Simulation summary

| compound | space group | case | theory | volume [Å3/atom] | expt. |
|---|---|---|---|---|---|
| PSeSn | Immm, orthorhombic | - | r²SCAN+SOC | 29 | - |
| AgCuGeTe4Zn | I-4, tetragonal | (001)-plane biaxial strain: -0.75% | GGA-PBEsol | 28 | - |
| bismuthinite (Bi2S3) | - | - | rVV10 | 26 | volume = 25.36 Å³/atom (diffraction) |
| MoNTi | P4/nmm, tetragonal | - | HSE | 12 | - |
| HgSe3Zn2 | Cc, monoclinic | - | PET-OMat-S (machine-learned potential) | 26 | - |
| Fe7Ga | I4/mmm, tetragonal | - | r²SCAN | 12 | - |
| CaZrTeO6 | P312 | - | GGA-PBEsol | 14 | - |
| CsCdCl2Br | P4/mmm | - | GAM | 33 | - |